Q: What does PET-OMat-S (machine-learned potential) give for Au₃Ge in Fm3̄m (at p = 10 GPa)?
A: The V/N is 16.9 Å³ per atom.

Q: What does MACE-MPA-0 (machine-learned potential) give for La₄Rh₃ in I4̄3d ((110)-plane biaxial strain: +1.5%)?
A: The V/N is 26.4 Å³ per atom.
Measurements on unstrained La4Rh3 (I-43d) find a volume of 25.70 Å³/atom (diffraction).

Q: What does r2SCAN meta-GGA give for TiNF in F-43m?
A: The V/N is 9.8 Å³ per atom.

Task: estimate the GGA-PBE result for cubic Ba₂BiTaO₆ (under uniaxial strain of +1% in the [111] direction).
Answer: V/N 16.5 Å³ per atom

Q: What does r²SCAN+D3(BJ) give for ZrTe₃ in P2₁/m?
A: The V/N is 29.3 Å³ per atom.
Experiment gives ZrTe3 (P21/m) a volume of 28.95 Å³/atom (293 K, diffraction).

Task: estimate the r²SCAN+D3(BJ) result for SnSi₂ in I4/mmm.
Answer: V/N 19.0 Å³ per atom

Q: What does DFT-LDA give for hexagonal Mg₂Ni (under uniaxial strain of -2% in the [0001] direction)?
A: The V/N is 15.8 Å³ per atom.
Experimentally, unstrained Mg2Ni (P6222) has a volume of 17.25 Å³/atom (diffraction).

Q: What does MACE-MPA-0 (machine-learned potential) give for AuCu in Pmmn?
A: The V/N is 15.2 Å³ per atom.
Experimentally, AuCu (P4/mmm) has a volume of 14.39 Å³/atom (diffraction).

Q: What does SevenNet-0 (machine-learned potential) give for GaAl₂BBi₄ in P3m1?
A: The V/N is 29.9 Å³ per atom.

Q: What does GGA-PBEsol give for Co3IrSi4 in R3?
A: The V/N is 11.3 Å³ per atom.

Task: estimate the CHGNet 0.3.0 (machine-learned potential) result for ordered Mg₀.₅Cd₀.₅S₀.₅Te₀.₅ in R3m.
Answer: V/N 29.2 Å³ per atom

Q: What does r2SCAN meta-GGA give for TaGe2 in I4/mmm?
A: The V/N is 16.2 Å³ per atom.
Experiment gives TaGe2 (P6222) a volume of 15.79 Å³/atom (diffraction).

Task: estimate the GGA-PBE result for ordered LiTa₀.₅Nb₀.₅O₃ in R3 (at p = 6 GPa).
Answer: V/N 10.4 Å³ per atom

Q: What does DFT-LDA give for SrCaNi₅Zn₅ in Cmm2 (under uniaxial strain of +3% in the [100] direction)?
A: The V/N is 14.8 Å³ per atom.

Task: estimate the DFT-LDA result for Nb₂O₅ in Pmmn.
Answer: V/N 13.6 Å³ per atom
As measured, Nb2O5 (C2/c) has a volume of 11.91 Å³/atom (diffraction).

Q: What does GGA-PBEsol give for CoNi₃B₂ in Fmm2?
A: The V/N is 8.4 Å³ per atom.

Task: estimate the GFN1-xTB (tight binding) result for 4H-SiC in P63mc (-3% biaxial strain in the (0001) plane).
Answer: V/N 10.8 Å³ per atom
Experimentally, unstrained SiC (24-layer polytype, R3m) has a volume of 10.37 Å³/atom (diffraction).

Q: What does GGA-PBEsol give for cubic BaPbO₃ in Pm3̄m?
A: The V/N is 15.8 Å³ per atom.
As measured, BaPbO3 (C2/m) has a volume of 15.47 Å³/atom (diffraction).

Task: estimate the GGA-PBEsol result for Zr₄WSi₅ in R3̄m (at p = 6 GPa).
Answer: V/N 17.5 Å³ per atom

Q: What does PET-OMat-S (machine-learned potential) give for LaScAl₂O₆ in P3̄m1 ((101̄0)-plane biaxial strain: +1%)?
A: The V/N is 12.2 Å³ per atom.

Task: estimate the MACE-MPA-0 (machine-learned potential) result for Pb₃HfTi₂O₉ in P4/mmm.
Answer: V/N 13.2 Å³ per atom

Task: estimate the GGA-PBE result for Ti₃Ta₃Ru₄Cu₂ in P3̄m1 ((0001)-plane biaxial strain: -1.2%).
Answer: V/N 15.0 Å³ per atom

Q: What does GGA-PBEsol give for K₂TiMoO₆ in P4/mmm (at p = 10 GPa)?
A: The V/N is 11.3 Å³ per atom.

Task: estimate the SevenNet-0 (machine-learned potential) result for TaNbO₅ in Pmm2 ((100)-plane biaxial strain: +1%).
Answer: V/N 14.6 Å³ per atom

Q: What does MACE-MPA-0 (machine-learned potential) give for Li3Zn in Fm-3m?
A: The V/N is 16.7 Å³ per atom.

Task: estimate the GGA-PBE result for HfSn3O8 in Fmm2 (at 3 GPa).
Answer: V/N 28.7 Å³ per atom

Q: What does DFT-LDA give for Pd₃Cd₃Sb₂ in Pm ((010)-plane biaxial strain: +1%)?
A: The V/N is 18.8 Å³ per atom.

Q: What does GFN1-xTB (tight binding) give for ordered InP₀.₇₅As₀.₂₅ in Cm ((001)-plane biaxial strain: +0.5%)?
A: The V/N is 27.1 Å³ per atom.

Q: What does GGA-PBEsol give for ZrTi3O8 in P2/m (-2% biaxial strain in the (010) plane)?
A: The V/N is 10.6 Å³ per atom.

Task: estimate the GGA-PBE result for MnRu15Al4 in P4/mmm.
Answer: V/N 13.8 Å³ per atom

Task: estimate the rigid-ion Morse (force field) result for Ba₂SrTi₃O₉ in P4mm ((001)-plane biaxial strain: -0.8%) (remark: doubtful).
Answer: V/N 12.5 Å³ per atom

Task: estimate the GGA-PBE result for Au₄OS in P4̄3m.
Answer: V/N 21.3 Å³ per atom